Crystal & Space group & System & Functional & Theoretical energy gap [eV] & observed \\
\hline
CdMgTe$_{2}$ & R3m & - & WC & 1.4 & - \\
CaCN$_{2}$ & R-3m & +2.4% uniaxial strain along [11-20] & GW (G0W0 from PBE) & 5.3 & - \\
Ni2AlAs & Pmc21 & +3% biaxial strain in the (100) plane, other dimensions held & PW91 & 0.0 & - \\
GaInPAs & P3m1 & -2% uniaxial strain along [0001] & HSE06@PBE & 0.8 & - \\
SnSi$_{3}$C$_{4}$ & P-43m & at 4 GPa & GFN1-xTB (tight binding) & 2.1 & - \\
Ga$_{2}$AsP & Cm & -2% uniaxial strain along [001] & HSE06@PBE & 1.6 & unstrained Ga2AsP (alloy, F-43m): band gap 2.0 eV (300 K) \\
ZrCl4 & P2/c & - & HSE06@PBE & 5.2 & - \\
SnZrPb$_{2}$O$_{6}$ & Amm2 & -3% biaxial strain in the (100) plane & DFT-r2SCAN & 3.2 & - \\
Ge2NBr & - & sheet & HSE06@PBE & 1.2 & - \\
AlInPAs & P3m1 & - & TPSS & 0.9 & - \\
BaPO$_{3}$ & P2$_{1}$/c & -1.5% uniaxial strain along [100] & HSE06@PBE & 6.7 & - \\
WTaC$_{2}$ & C2/m & +4.5% shear strain between [001] and [010] & DFT-PBEsol & 0.0 & - \\